Simulation summary

SnMo2O5 in Pmmm
functional: r2SCAN+rVV10
D_calc: 6.65 g/cm^3
formation energy with respect to competing phases: 294 meV atom⁻¹
E_coh per atom: 5.40 eV atom⁻¹
D(E_F): 0.26 per eV per atom

Ge3 W7 in P-3m1
functional: DFT (r2SCAN)
formation energy per atom: 0.11 eV atom⁻¹

trizinc diphosphate (Zn3(PO4)2) in P21/c
functional: DFT (r2SCAN)
volume per atom: 11.2 Å³ per atom
experiment: Zn3(PO4)2 (C2/c): volume = 12.80 Å³/atom (diffraction)

O20 Tc3 Ti6 V1 in I41md
functional: r2SCAN+U
saturation magnetization: 0.00 T
E(lowest non-FM order) − E(FM): -46.6 meV per magnetic atom

Mg3 N1 Te2 in P4/nmm
functional: r2SCAN+rVV10
formation energy with respect to competing phases: 69 meV atom⁻¹

Fe4NiPt2 in I4/mmm
functional: DFT (r2SCAN)
volume per atom: 13.0 Å³ per atom

MnHfN2 in P63mc
functional: DFT (r2SCAN)
maximum on-site magnetic moment: 3.64 Bohr magnetons
saturation magnetization: 0.00 T
E(lowest non-FM order) − E(FM): -314 meV per magnetic atom

beryllium telluride (BeTe) in P42/mnm
functional: r2SCAN+rVV10
formation energy per atom: -0.38 eV atom⁻¹